Calculated properties

Within optB88-vdW, Rb2Zn2AsP (space group P-6m2) (1 + 1 superlattice) is found to have a cell volume per atom of 28 Å³/atom.
Co4 Pt1 W1 (space group F4̄3m) was studied in r2SCAN meta-GGA, where its DOS near EF (about ±0.4 eV) equals 1.050 states/eV per atom, its spin polarization near the Fermi level equals -55.06 % and its maximum spin magnetic moment on a single atom equals 1.829 μ_B.
Within r2SCAN meta-GGA, Al1 Fe2 Ga1 Ni2 Ti2 (space group P4̄m2) is found to have a DOS near EF (about ±0.4 eV) of 0.437 states/eV per atom, a spin polarization near the Fermi level of 53.65 % and a maximum spin magnetic moment on a single atom of 1.125 μ_B.
TaNbCo8Cu2 (space group P-4m2) (1 + 1 superlattice) was studied in OFR2, where its DOS near EF (about ±0.4 eV) equals 1.144 states/eV per atom, its spin polarization near the Fermi level equals -46.96 % and its maximum spin magnetic moment on a single atom equals 1.098 μ_B.
Ba1 Cu1 O3 Sr1 (space group Pmmm) (1 + 1 superlattice) was studied in r2SCAN meta-GGA (remark: doubtful), where its maximum spin magnetic moment on a single atom equals 0.154 μ_B.
Within BEEF-vdW, Cu2AlGaS4 (space group I-4) (1 + 1 superlattice) is found to have a median optical transition energy of 5.485 eV.
A free-standing 2D crystal of Ca1 Cl1 S1 Tl1 was studied in r2SCAN+rVV10, where its formation energy per atom equals -1.8 eV/atom.
Fe1 Ge2 La2 Ru1 (space group P2₁/m) (2 + 2 superlattice) was studied in AM05, where its DOS near EF (about ±0.4 eV) equals 0.812 states/eV per atom.
Ag2 Au1 S2 (space group I4/mmm) was studied in DFT (PBEsol), where its calculated bandgap energy equals 0.0 eV.
Within r2SCAN meta-GGA, Br2 Cl4 Cs1 Rb1 (space group P3̄m1) (3 + 3 superlattice) is found to have a harmonic average of the effective mass of holes over crystal directions of 3.159 m_e.
Within DFT-LDA, B2 HfRu (space group Pm-3m) is found to have a DOS near EF (about ±0.4 eV) of 0.276 states/eV per atom.
Within r2SCAN meta-GGA, Sn2Ge2SeSTe2 (space group Pc) (2 + 2 superlattice) is found to have a calculated bandgap energy of 0.6 eV.
Within DFT (PBEsol), Bi1 Lu1 O4 (space group C2/c) is found to have a cell volume per atom of 13 Å³/atom.
Within r2SCAN meta-GGA, Al2 Nb1 Ti1 (space group P4/mmm) (3 + 3 superlattice) is found to have a cell volume per atom of 16 Å³/atom.
KO (space group Cmce) was studied in mBEEF, where its energy at which optical absorption first reaches 10 per micrometre equals 3.840 eV, its reflectance at 589 nm equals 5.451 %, its refractive index n (λ = 589 nm) equals 1.609, its imaginary refractive index (589 nm) equals 0.000, its refractive index n (λ = 193 nm) equals 1.862 and its imaginary refractive index (193 nm) equals 0.172.
Within AM05, Co1 Fe2 Pt3 (space group P4/mmm) is found to have a DOS near EF (about ±0.4 eV) of 0.981 states/eV per atom, a spin polarization near the Fermi level of -52.39 % and a maximum spin magnetic moment on a single atom of 2.918 μ_B.
Within HSE06 hybrid DFT, MgCo2In (space group P4/mmm) (remark: doubtful: it includes the strain energy of another functional's geometry) is found to have a formation energy per atom of 0.3 eV/atom.
Gd1 Rb1 S1 Se1 (space group P2/m) was studied in PBEsol+SOC, where its maximum spin magnetic moment on a single atom equals 6.734 μ_B and its maximum on-site orbital magnetic moment (absolute value) equals 0.035 μ_B.
Si3 Sn1 (space group I4̄2d) was studied in HSE06 hybrid DFT, where its cell volume per atom equals 23 Å³/atom.
As measured, FeSi2 (P4/mmm) has a volume of 12.47 Å³/atom (diffraction). Within rMS-RPBEl, FeSi2 (space group P4/mmm) is found to have a cell volume per atom of 12 Å³/atom.
Ga2 S1 Se2 (space group I4₁md) was studied in DFT (PBEsol), where its harmonic average of the effective mass of holes over crystal directions equals 0.382 m_e, its G_VRH equals 10.38 GPa, its VRH Young's modulus equals 27.61 GPa, its elastic stiffness c11 equals 71.28 GPa, its elastic stiffness c12 equals 13.88 GPa and its elastic stiffness c13 equals 9.05 GPa.
Experiment gives ZnS (F-43m) a bulk modulus of 77.1 GPa. sphalerite (ZnS) was studied in AFQMC, where its bulk modulus B equals 77 GPa.
Within r2SCAN meta-GGA, Co2 Ge1 Hf1 Si1 (space group P4/mmm) (2 + 2 superlattice) is found to have a cell volume per atom of 14 Å³/atom.
Within r2SCAN meta-GGA, CoPt2 (space group I4/mmm) is found to have a DOS near EF (about ±0.4 eV) of 0.760 states/eV per atom, a spin polarization near the Fermi level of -47.04 % and a maximum spin magnetic moment on a single atom of 2.226 μ_B.